Calculated properties

According to HSE06, NaCl-type sodium bromide has a static relative permittivity of 6.8. In the lab, it shows a static permittivity of 6.37.

At the rev-vdW-DF2 level, empressite (AgTe) shows a mean atomic volume of 26.1 Å³/atom. When it is measured, the volume is 25.74 Å³/atom (diffraction).

At the MS2 level, hexagonal Cu2La (space group P6/mmm) shows a ΔHf of -0.16 eV per atom.

At the revTPSS level, tetragonal Cr5Si3 (space group I4/mcm) shows an a of 9.000 Å and a lattice parameter c of 4.531 Å. Experiment gives it a = 9.188, c = 4.65 Å (T1 tetragonal).

At the PBEsol level, chalcopyrite copper indium disulfide shows a longitudinal acoustic velocity (vL) of 4.80 km s⁻¹, a transverse elastic wave velocity of 2.35 km s⁻¹ and a characteristic Debye temperature Θ of 282 K. Measurements on it find a Debye temperature of 273 K (roquesite, extrapolated to 0 K).

At the revPBE level, marcasite-type RuAs2 (space group Pnnm) shows an a of 5.502 Å, a lattice constant b of 6.264 Å and a lattice parameter c of 3.024 Å. As measured, it has a = 5.428, b = 6.183, c = 2.969 Å (diffraction, on the paper's own axes).

According to r2SCAN+D4, tetragonal yttrium nickel borocarbide (space group I4/mmm) has a magnetic moment per atom of 0.00 Bohr magnetons per atom.

According to OFR2, tetragonal Ga3Rh (space group P42/mnm) has an a of 6.452 Å and a lattice parameter c of 6.542 Å. Experiment gives it a = 6.481, c = 6.527 Å (powder XRD).